Calculated properties

LDA run on Cu1 K1 Na4 O2 Se1 (space group P4/mmm, #123) finished: cell volume per atom = 19.5 Å³/atom
r²SCAN run on ordered Ba0.25Sr0.75GaIn (space group Pm, #6) finished: cell volume per atom = 27.3 Å³/atom
HSE06 run on Mg1 S3 Sr2 (space group P-3m1, #164) finished: cell volume per atom = 23.9 Å³/atom
PBEsol run on Ba2RuRhGe2 (space group P-4m2) finished: cell volume per atom = 25.5 Å³/atom
r²SCAN run on CaWO4 (space group I41/a) finished: cell volume per atom = 13.0 Å³/atom; vs observed: volume = 13.04 Å³/atom (298 K, diffraction)
r2SCAN-L run on MoSi2-type Zr2Pd (space group I4/mmm) finished: cell volume per atom = 20.2 Å³/atom; vs observed: volume = 19.87 Å³/atom (diffraction)
r²SCAN run on KTaO3 (space group Pm-3m), +2.4% uniaxial strain along [001] finished: cell volume per atom = 12.9 Å³/atom; vs observed: unstrained KTaO3 (Pm-3m): volume = 12.69 Å³/atom (298 K, diffraction)
PBEsol run on Ba1 O1 Pb3 Sb2 (space group I4mm, #107) finished: cell volume per atom = 29.2 Å³/atom
optB88-vdW run on Au1 In2 Ti1 (space group P4/mmm, #123), ε_[001] = -3.6%, uniaxial finished: cell volume per atom = 19.4 Å³/atom
GFN1-xTB (tight binding) run on Co3Si (space group P63/mmc), +3% biaxial strain in the (10-10) plane finished: cell volume per atom = 10.8 Å³/atom
r2SCAN+rVV10+SOC run on Ag1 Cu1 Hg1 Sn1 Te4 (space group I-4, #82), under 6 GPa pressure finished: cell volume per atom = 28.5 Å³/atom
PBEsol run on ordered Cs0.5KRb0.5AuP (space group Pm, #6), -1% biaxial strain parallel to (001) finished: cell volume per atom = 29.6 Å³/atom
MS2 run on Ta1 Ti1 W2 (space group Imm2, #44) finished: cell volume per atom = 16.1 Å³/atom
PBEsol run on ordered AlAs0.625Sb0.375 (space group R3m, #160) finished: cell volume per atom = 25.1 Å³/atom
r²SCAN run on La1 Na1 Te2 (space group R-3m, #166) finished: cell volume per atom = 34.9 Å³/atom
PET-OMat-S (machine-learned potential) run on Ag2 Ba1 Si2 (space group I4/mmm, #139) finished: cell volume per atom = 22.1 Å³/atom
r2SCAN+SOC run on ordered In0.6Al0.4As0.6Sb0.4 (space group R3m, #160) finished: cell volume per atom = 28.8 Å³/atom
PBEsol run on Ti4Zr3VGe4 (space group I-42m) finished: cell volume per atom = 17.1 Å³/atom
BEEF-vdW run on Hg1 Te1 (space group F-43m, #216), -4.5% biaxial strain parallel to (001) finished: cell volume per atom = 37.0 Å³/atom; vs observed: unstrained Hg1 Te1 (F-43m): volume = 34.01 Å³/atom (diffraction)
SevenNet-l3i5 (machine-learned potential) run on Sr3Ti2SnO9 (space group P-3m1), -1.2% uniaxial strain along [11-20] finished: cell volume per atom = 12.7 Å³/atom
SevenNet-l3i5 (machine-learned potential) run on Ga4 N2 P1 Sb1 (space group Cm, #8) finished: cell volume per atom = 19.7 Å³/atom
PBEsol run on Au2 Ge1 Se3 (space group Imm2, #44) finished: cell volume per atom = 24.8 Å³/atom
r2SCAN+rVV10 run on Au2 Ca1 Sn2 (space group I4/mmm, #139) finished: cell volume per atom = 24.3 Å³/atom
PBEsol+D3(BJ) run on ordered In0.5Al0.5N (space group R-3m, #166), under 3 GPa pressure finished: cell volume per atom = 10.1 Å³/atom